According to HSE06, the (110) surface of Pt4Ni5 (C2/m) (6.7 Å film) has a net spin moment of 0.81 μB per atom.
At the HSE06 level, a Cd-on-In substitution (Cd_In) (site 3 of 6) in In6AsSb5 (P1) (1 in 18) shows a calculated E_gap (HOMO-LUMO) of 0.000 eV.
According to PBEsol, the (110) surface of RbLiZnO2 (C2/m) (12.7 Å film) has a VBM depth below vacuum of 3.42 eV.
At the HSE06 level, alpha′-Ag3In shows a calculated E_gap of 0.00 eV.
At the PBEsol level, a (101) surface slab of Sr2Ag (about 10 Å thick) shows a density of states within about 0.2 eV of the Fermi energy of 0.863 states/eV per atom.
According to r2SCAN+SOC, Re substituting for Pt in orthorhombic PtSi (Pnma) (1 in 16) (remark: doubtful: it includes the strain energy of another functional's geometry) has a substitutional energy of 0.62 eV.
According to PBEsol, Ti2TaMn (P4/mmm) has a density of states within about 0.2 eV of the Fermi energy of 0.985 states/eV per atom, a mean magnitude of the group velocity on the Fermi surface of 3.290 10⁵ m/s, a Hill shear modulus of 40.15 GPa, a Hill Young's modulus E_H of 111.8 GPa, a single-crystal elastic constant C11 of 310.4 GPa and a single-crystal elastic constant C12 of 108.5 GPa.
According to HSE06, a Zn-on-Ni substitution (Zn_Ni) in CaYNi2As2 (P63/mmc) (1 in 12) has a substitutional energy of 0.33 eV.
At the PBEsol level, Cu3Nb2O8 (P-1) (remark: not the ground state) shows an electron spin polarization in an energy window around E_F of -8.49 % and a largest on-site spin moment of 0.541 Bohr magnetons. Experiment gives it an ordered moment of 0.89 μB (triclinic, polar helicoidal magnetic phase, powder, for Cu, 1.6 K).
At the HISS level, a (100) film of Fr2SnI4 (about 9 Å thick (on the ordered crystal's own axes)) shows a calculated E_g^dir of 1.827 eV.
At the r²SCAN level, a Sb-on-S substitution (Sb_S) (site 6 of 6) in Cd4Hg3S6Se (P1) (1 in 12) shows a substitutional energy of 2.06 eV.
At the PET-OMat-S (machine-learned potential) level, Ti4MnSe8 (F-43m) shows a ΔE_f of -1.01 eV atom⁻¹.
At the PBEsol level, a neutral Sn antisite on the Ni site (Sn_Ni) in Y12Ni6Sn (Im-3) (38-atom cell) shows a density of states within about 0.4 eV of the Fermi energy of 0.828 states/eV per atom.
According to PBEsol, a neutral Mg vacancy defect (Vac_Mg) in Ba3MgO (Pm-3m) (40-atom cell) has an average nearest-neighbor outward relaxation at the defect site of 0.017 Å and a largest atomic shift in the host crystal of 0.229 Å.
According to r²SCAN, a neutral lattice vacancy (Vac_Al) (site 1 of 2) in dhcp aluminium (36-atom cell) has a density of states within about 0.4 eV of the Fermi energy of 0.355 states/eV per atom.
At the MS0 level, BaV2O6 (barium metavanadate) (C2/m) (remark: doubtful: it includes the strain energy of another functional's geometry) shows a ΔE_f of -2.73 eV atom⁻¹. Measurements on BaV2O6 (C222) find a formation enthalpy of -2282 kJ/mol (298 K).
At the r²SCAN level, IrSe2 (Pnma) shows a lattice parameter a of 21.14 Å, a b-axis lattice constant of 3.763 Å and a cell length c of 5.980 Å. In the lab, it shows a = 20.94, b = 3.74, c = 5.93 Å (diffraction, on the paper's own axes).
At the r2SCAN+D3(BJ) level, a two-dimensional (2D) nanosheet of VPtS4 (C2/m) (1 layer) shows a ΔE_f of -0.69 eV atom⁻¹.
According to PBEsol, Cd4Hg2SeSTe4 (C222) has a ΔE_f of -0.35 eV atom⁻¹.
According to SevenNet-0+D3(BJ) (machine-learned potential), KGdTe2 (R-3m) has a ΔE_f of -1.44 eV atom⁻¹.
At the SCAN level, Bi4MoWO12 (C2) (remark: doubtful: it includes the strain energy of another functional's geometry) shows a ΔE_f of -1.77 eV atom⁻¹.
At the HSE06 level, the (11-20) surface of delafossite ScAgO2 (9.6 Å film) shows a VBM depth below vacuum of 5.62 eV.
At the rev-vdW-DF2+U level, La2NiN2 (I4/mmm) (remark: doubtful: the average over energy may be far from the value at the Fermi level itself, and can even change the other way) shows a density of states within about 0.4 eV of the Fermi energy of 0.249 states/eV per atom.
According to HSE06, Bi2O2Te (bismuth oxytelluride) (I4/mmm) has a calculated widest band gap in the vicinity of the Fermi level of 0.285 eV and a calculated E_gap (HOMO-LUMO) of 0.285 eV.
According to PBEsol, neutral B in an interstitial position (B_i) in TiNbZn4 (F-43m) (24-atom cell) has a density of states within about 0.4 eV of the Fermi energy of 0.743 states/eV per atom.
According to PBEsol, a Zr-on-Ti substitution (Zr_Ti) in HfTi2B4 (Immm) (1 in 10) has a density of states within about 0.4 eV of the Fermi energy of 0.388 states/eV per atom.
At the PBEsol level, Sr2MgIr4Sb3 (C222) shows a density of states within about 0.4 eV of the Fermi energy of 0.515 states/eV per atom.
According to HSE06, the (11-20) surface of CsHgInCl6 (P312) (13.5 Å film) has a VBM depth below vacuum of 8.19 eV.
According to r2SCAN+D3(BJ), SbS (P-3m1) has a lattice parameter a of 3.951 Å and a cell length c of 22.60 Å.
At the HSE06 level, a neutral Ag vacancy defect (Vac_Ag) in Ag2InNiF8 (P2/m) (24-atom cell) shows a density of states within about 0.4 eV of the Fermi energy of 0.098 states/eV per atom, an electron spin polarization in an energy window around E_F of 99.80 %, a total magnetization of the cell of 1 Bohr magnetons and a largest on-site spin moment of 1.600 Bohr magnetons.
At the PET-OMat-S (machine-learned potential) level, ScTiPd2 (P4/mmm) shows a lowest zone-center optical phonon frequency (negative if imaginary) of 86.76 cm-1.
According to MACE-MPA-0 (machine-learned potential), CaPbBi2As2O12 (C2) has a ΔE_f of -1.47 eV atom⁻¹.